formula; space group; case; experiment; method; remark; result
Mn3Fe3Si2; R3m, #160; -; -; DFT-r2SCAN; -; "density 6.77 g/cm^3; E_hull (compound itself excluded from the hull) 73 meV/atom; atomization energy per atom 4.32 eV per atom; electronic DOS g(EF) 0.50 per eV per atom"
Sc2O; R-3m, #166; -; -; r²SCAN+rVV10; -; magnetic moment 0.00 Bohr magnetons per atom
Mg3WO6; P2_1/c, #14; -; -; derived from HSE06, and from the study of self-trapping (r²SCAN, with the carrier's self-interaction removed), with any spin-orbit correction; -; calculated Eg (incl. any SOC shift) − small electron polaron level depth 3.02 eV
Mg4ZnSe5; R3m, #160; neutral Zn vacancy; -; DFT-r2SCAN; -; vacancy-induced Δμ_tot 0.00 Bohr magnetons
Tl2Ba2CaCu2O8; I4/mmm; -; -; DFT-r2SCAN; -; magnetic moment 0.00 Bohr magnetons per atom
BaDy2Te4; Pnma, #62; -; -; DFT-r2SCAN; 4f moments left out; magnetic moment 0.00 Bohr magnetons per atom
tetragonal AgGaS2; -; -; band gap = 2.73 eV; an optimally tuned hybrid with spin-orbit coupling; -; calculated electronic band gap 2.61 eV
rhodonite (MnSiO3); -; (01-1) surface; -; r²SCAN+U; -; ionisation energy 5.90 eV
MgCd7Al8Sb8Te8 (321) surface; P1, #1; -; -; DFT-r2SCAN; -; surface energy per unit area 0.43 J m⁻²
Ba4ZnO (100) surface; Cmcm, #63; -; -; RPBE; -; adsorption energy of intact NH3 (RPBE) -0.41 eV
NiAs-type MnSb; P63/mmc; -; formation enthalpy = -27.2 kJ/mol (hexagonal, 298 K); r²SCAN+rVV10; -; heat of formation -0.24 eV per atom
Gd3InO6; R-3, #148; -; -; DFT-r2SCAN; -; calculated electronic band gap 3.89 eV
W11Mo5; Pm, #6; -; -; DFT-r2SCAN; -; "density 16.40 g/cm^3; E_hull (compound itself excluded from the hull) 5 meV/atom; atomization energy per atom 7.24 eV per atom; electronic DOS g(EF) 0.43 per eV per atom"
Rh6ZnIn5 (010) surface; Cmmm, #65; -; -; the study of adsorption in HSE06+D4 (starting from r²SCAN's structures); -; "E_ads(H) from HSE06+D4 -0.54 eV; energy of adsorption of CO from the D4-corrected HSE06 hybrid functional -2.17 eV; HSE06-D4 adsorption energy of H relative to that of CO 1.63 eV"
Ba3Lu4O9; R3, #146; -; -; r²SCAN+rVV10; -; "density 8.16 g/cm^3; E_hull (compound itself excluded from the hull) -7 meV/atom; atomization energy per atom 6.72 eV per atom"
Hf3Co8In; P3m1; -; -; DFT-r2SCAN; -; heat of formation -0.22 eV per atom
SrCu4As2 (10-14) surface; R-3m, #166; -; -; DFT-PBEsol; -; surface energy per unit area 0.85 J m⁻²
La6Rh3Pd; P2_1/m, #11; -; -; r²SCAN+rVV10; -; average volume per atom 28.5 A^3/atom
In4Se3S2; C2/m, #12; -; -; r²SCAN+rVV10; -; "density 5.44 g/cm^3; E_hull (compound itself excluded from the hull) 80 meV/atom; atomization energy per atom 3.38 eV per atom; electronic DOS g(EF) 0.05 per eV per atom"
Cu2CdSnTe2Se2; Fmm2, #42; -; -; r²SCAN+rVV10; -; "density 5.95 g/cm^3; E_hull (compound itself excluded from the hull) 32 meV/atom; atomization energy per atom 3.26 eV per atom"
Zr3GeO; Cmcm; (010) surface; -; DFT-r2SCAN; -; vacuum work function 3.51 eV
V3B4; Immm, #71; -; volume = 8.62 Å³/atom (295 K, diffraction); DFT-r2SCAN; -; average volume per atom 8.4 A^3/atom
Sc3GaN2; P6_3/mmc, #194; -; -; r²SCANh; -; calculated electronic band gap 0.00 eV
Ag12Al12TeSe12S11; P1, #1; -; -; r²SCANh; -; heat of formation -0.84 eV per atom
Ga2Sn2O7; C2/c, #15; -; -; DFT-HSE06; -; calculated electronic band gap 3.34 eV
ZnAl2GeN4; Pmn2_1, #31; -; -; r²SCAN+rVV10; -; magnetic moment 0.00 Bohr magnetons per atom
Ti2Si2O7; C2/m, #12; -; -; r²SCAN+rVV10; -; "largest atomic magnetic moment 0.69 Bohr magnetons; saturation magnetisation μ_0M_s 0.00 T; energy of the lowest non-ferromagnetic order relative to the ferromagnetic state -3 meV per magnetic atom"
Ta3Te2; I4/mmm, #139; -; -; r²SCAN+D4; -; "modulus of rigidity 29 GPa; modulus of elasticity in tension 76 GPa"
BaTi4O9; Pmmn; (010) surface; -; DFT-r2SCAN; -; r²SCAN adsorption energy E_ads of molecularly adsorbed H2 -0.11 eV
Ti2Ni3Zn (10-12) surface; P6_3/mmc, #194; -; -; DFT-r2SCAN; -; surface energy per unit area 2.06 J m⁻²
ScNi2Si2; I4/mmm; (103) surface; -; DFT-r2SCAN; on (103), O next to Sc, H to Sc and Si; "r2SCAN E_act for H2O_ads dissociation 0.65 eV; r2SCAN dissociative adsorption energy of H2O (adjacent fragments) -1.12 eV; H2O dissociation TS energy (r2SCAN) -0.143 eV"
YCoAl2; Cmcm, #63; -; -; DFT-r2SCAN; -; E_form of the lowest-energy stoichiometric antisite pair 1.11 eV